Benchmark for C4H4Li2O6 (C2)

Volume
- calculated, r2SCAN+rVV10: 8.96 Å³/atom
- measured: 9.17 Å³/atom (120 K, diffraction)